DFT results

Formula  Symmetry  Case  Functional  Remark  Result  expt.
monoclinic CuHg$_{2}$GaTe$_{4}$  Cm  lattice fixed to that of CuHg$_{2}$InTe$_{4}$  HISS  -  calculated E$_{g}$ 0.46 eV  -
TiAl3-type VPd$_{3}$  -  (001) plane strained biaxially by +1%  GGA-PBEsol  -  total magnetic moment per atom 0.09 μB per atom  -
cubic MgHfIrTl  F-43m  -  DD-r²SCANH  -  calculated E$_{g}$ (direct) 1.405 eV  -
In6NP4As  P3m1  at 1 GPa  GGA-PBEsol  -  V/N 23.8 Å³/atom  -
MgO  F-43m  -  GGA-PBEsol  without LO-TO splitting  maximum zone-center phonon frequency (no LO-TO splitting) 495 1/cm  MgO (rocksalt, Fm-3m): highest zone-centre phonon = 396 cm⁻¹ (single crystal, 300 K, infrared spectroscopic ellipsometry)
tetragonal ZrCrN  P4/nmm  -  HISS  -  density of states within about 0.2 eV of the Fermi energy 0.326 states/eV per atom  -
trigonal SrZnSbH  P3m1  -  HSE  -  calculated E$_{g}$ 1.77 eV  -
orthorhombic Au$_{5}$ZnAl$_{2}$  Cmmm  -  rSCAN  doubtful: it includes the strain energy of another functional's geometry  E$_{f}$ -0.24 eV atom⁻¹  -
orthorhombic TiWPtAl$_{3}$  Amm2  -3% [010] uniaxial strain, lateral dimensions fixed  AM05  -  density of states within about 0.2 eV of the Fermi energy 0.297 states/eV per atom  -
monoclinic CoPdNi$_{4}$  P2/m  -  GGA-PBEsol  doubtful: it relaxed to a cell whose proportions differ from the given one's by over 8%  V/N 11.2 Å³/atom  -
cubic MgZrIrNi  F-43m  -  HISS  without LO-TO splitting  maximum zone-center phonon frequency (no LO-TO splitting) 307 1/cm  -
cristobalite-type AlPO4  I-4  -3% biaxial strain in the (001) plane, other dimensions held  HSE  -  calculated E$_{g}$ (direct) 7.762 eV; strain energy 4.760 meV/atom; direction-averaged in-plane stress σ$_{ip}$ (positive for tension) -1.315 GPa  -